Calculations on cubic BaPtTe (P213) with r2SCAN yield a cell volume per atom of 30.5 Å3/atom.
With r²SCAN+U+rVV10, we obtain for VO (Pmmn) a cell volume per atom of 9.9 Å3/atom. Experimentally, VO (Fm-3m) has a volume of 8.57 Å³/atom (diffraction).
Calculations on hexagonal Lu2NiGe3 (P6/mmm) with r2SCAN yield a cell volume per atom of 18.6 Å3/atom.
Calculations on orthorhombic Ni2CoSn (Cmcm) with PBEsol yield a cell volume per atom of 12.4 Å3/atom.
Calculations on orthorhombic KMgCl3 (Pnma) with r2SCAN yield a cell volume per atom of 24.1 Å3/atom.
Calculations on cubic Hg2Os2O7 (Fd-3m) with r2SCAN yield a cell volume per atom of 12.4 Å3/atom.
Calculations on NaCu4Sb2 (R-3m) with r²SCAN+rVV10 yield a cell volume per atom of 18.5 Å3/atom.
With r²SCAN+U, we obtain for orthorhombic MnSO4 (Pmn21) a cell volume per atom of 12.3 Å3/atom. In experiments on MnSO4 (Cmcm), the volume is 12.09 Å³/atom (diffraction).
With r2SCAN, we obtain for Sr3Bi2Co2O9 (Imm2) a cell volume per atom of 14.9 Å3/atom.
Calculations on monoclinic ordered BaZrTe0.75Se2.25 (Pm) with r²SCAN+D3 yield a cell volume per atom of 29.2 Å3/atom.
Calculations on orthorhombic AuTe2Cl (Cmcm) with r²SCAN+D4 yield a cell volume per atom of 29.1 Å3/atom. As measured, it has a volume of 26.16 Å³/atom (diffraction).
Calculations on cubic Rb2CoCl6 (Fm-3m) with r²SCAN+U yield a cell volume per atom of 26.2 Å3/atom.
With r²SCAN+rVV10, we obtain for tetragonal BaBiSe2F (P4/nmm) a cell volume per atom of 26.8 Å3/atom.
With r²SCAN+rVV10, we obtain for rhombohedral VTcI6 (R3) a cell volume per atom of 34.5 Å3/atom.
With r²SCAN+rVV10, we obtain for tetragonal SrCuF4 (I4/mcm) a cell volume per atom of 13.9 Å3/atom. In experiments on it, the volume is 14.16 Å³/atom (diffraction).
With r²SCAN+U, we obtain for Cs9Mn2O2F9 (I4/mmm) a cell volume per atom of 23.9 Å3/atom.